At the r2SCAN level, Ge1 O4 Si1 (I4̄) shows an atomic volume of 15.3 Å³/atom.

According to rev-vdW-DF2, Pd2 Si1 Sn1 (Pmn2₁) has an E_form of -0.40 eV/atom.

According to LDA, Zn2Hg2Se3Te (Pm) (-1.2% uniaxial strain along [100]) has an atomic volume of 26.4 Å³/atom.

According to PBE, carborundum (Cm) has an average DOS within approximately ±0.2 eV of the Fermi level of 0.165 states/eV per atom.

According to PBEsol, Ge2 Pd1 Pt3 Si2 (Pm) (+1.6% uniaxial strain along [001]) has an average DOS within approximately ±0.2 eV of the Fermi level of 0.255 states/eV per atom, an E(ε) − E(0) of 1.693 meV per atom and a uniaxial stress (tension positive) of 2.398 GPa.

According to PBE+D3(BJ), Ga2 S1 Se1 (P3̄m1) (remark: without LO-TO splitting) has an ω_max(Γ) of 336 1/cm. Experiment gives GaSe0.5S0.5 (alloy, layered hexagonal, P63/mmc) a highest zone-centre phonon of 340 cm⁻¹ (Raman spectroscopy).

At the HSE06@PBE level, Ga3 In1 O6 (Cm) (at 6 GPa) shows a theoretical min. direct gap of 3.664 eV. Measurements on In0.5Ga1.5O3 (alloy, monoclinic beta-Ga2O3 type (dominant), C2/m) find a band gap of 4.55 eV (film).

According to PBEsol, Co1 Fe2 Ni3 Pd2 (C2/m) (-0.8% biaxial strain in the (010) plane) (remark: doubtful) has a mean biaxial stress (tension positive) of -3.523 GPa.

At the SevenNet-0 (machine-learned potential) level, orthorhombic ZnSiN2 (Pna21) (+4.5% shear strain between [010] and [001]) shows an E(ε) − E(0) of 6.810 meV per atom and a τ_shear of 4.572 GPa.

According to HSE06@PBE, zinc telluride (P6₃mc) (at 6 GPa) has a theoretical min. direct gap of 2.684 eV. In the lab, ZnTe (sphalerite, F-43m) at ambient pressure shows a band gap of 2.25 eV (at Γ).

According to PBEsol, Si3Ge2Sn (P3m1) has an atomic volume of 23.1 Å³/atom.

According to PBEsol, dimanganese antimonide (P4/nmm) (spins alternating (100) planes) has an average DOS within approximately ±0.2 eV of the Fermi level of 1.118 states/eV per atom.

At the PBE+D3 level, Cu1 O2 Sn1 (P4/nmm) shows an atomic volume of 15.0 Å³/atom.

At the MACE-MPA-0 (machine-learned potential) level, In2 N1 P1 (P3m1) (+0.8% uniaxial strain along [1-100]) shows an atomic volume of 20.7 Å³/atom.

According to r2SCAN, S8 Ti5 Tl1 (C2/m) has an average DOS within approximately ±0.4 eV of the Fermi level of 0.603 states/eV per atom.

According to MACE-MPA-0 (machine-learned potential), Ti6InSb (P-6m2) (at 7.5 GPa) has an atomic volume of 16.9 Å³/atom.

At the PBE level, Hg1 Li2 Sn1 (F4̄3m) (remark: doubtful: it includes the strain energy of another functional's geometry) shows an E_form of -0.32 eV/atom.

At the PBE level, Ti2GeO6 (C222) (on the lattice of Ti2SnO6) shows a lowest ω_opt(Γ) (< 0 if imaginary) of 116.0 1/cm and an average ε_∞ of 3.321.

At the PET-MAD-S 1.6 (machine-learned potential) level, α-molybdenum diboride shows a G_VRH of 142.3 GPa, a Young's modulus (Voigt–Reuss–Hill average) of 350.9 GPa, an elastic stiffness c11 of 463.4 GPa, an elastic stiffness c12 of 88.85 GPa, an elastic stiffness c13 of 153.2 GPa and an elastic stiffness c33 of 279.8 GPa. Experiment gives MoB2 (phase not stated) a Young's modulus of 569 GPa.

At the PBEsol level, O8 Ti3 Zr1 (P4̄m2) (on the lattice of Hf3ZrO8) shows a mean nearest-neighbour (NN) spacing of 1.973 angstrom and an average distance from the Ti site to its 4 nearest neighbors of 1.958 angstrom.

According to PET-OMAD-S (machine-learned potential), Ba2Hf2P3Cl3 (P-6m2) (-4.5% biaxial strain in the (0001) plane) has an E(ε) − E(0) of 23.24 meV per atom and a mean biaxial stress (tension positive) of -4.029 GPa.

According to r2SCAN, Bi1 O6 Sc2 Ti1 (R32) (remark: doubtful) has an average DOS within approximately ±0.2 eV of the Fermi level of 0.144 states/eV per atom and a spin polarization near E_F of 95.09 %.

According to PBEsol, Au1 K1 S5 (Ibam) (+3.6% shear strain between [010] and [001]) has a theoretical E_g of 1.73 eV.

At the optB88-vdW level, Al2 As3 Ga1 (Imm2) (-2.4% uniaxial strain along [100]) shows a theoretical E_g of 1.31 eV.

At the PBEsol level, Bi2 O8 W1 Zr1 (C2) (+1.2% biaxial strain in the (010) plane) shows a theoretical E_g of 2.09 eV.

At the GFN1-xTB (tight binding) level, Sn2Si6C5Ge3 (P3m1) shows an atomic volume of 15.4 Å³/atom.

According to PBE+D3(BJ), WSSe (P-3m1) (-2% biaxial strain in the (0001) plane) has a strain perpendicular to the (0001) plane of 0.709 %.

At the r2SCAN level, ZrN (P-6m2) shows a theoretical E_g of 0.00 eV. Experiment gives ZrN (Fm-3m) a band gap of 0 eV (a metal, no gap).

According to PBEsol, Pd1 Pt1 Si1 (F4̄3m) (+1.5% biaxial strain in the (001) plane) (remark: doubtful) has an E(ε) − E(0) of 2.470 meV per atom.

According to WC, B2 ScRu (Pm-3m) (-2.4% uniaxial strain along [001]) has an average DOS within approximately ±0.2 eV of the Fermi level of 0.948 states/eV per atom and an average band velocity magnitude at E_F of 5.011 10⁵ m/s.

At the rev-vdW-DF2 level, B1 Mn1 N2 (P6̄m2) shows a theoretical density of 3.134 g/cm³, a mean nearest-neighbour (NN) spacing of 1.629 angstrom, an a of 2.822 angstrom, a lattice constant c of 7.202 angstrom and an average distance from the Mn site to its 3 nearest neighbors of 1.629 angstrom.

At the r2SCAN level, ZrSiC2 (P63mc) (-2.25% uniaxial strain along [0001], other dimensions held) shows an electron effective mass m* of 0.51 m₀.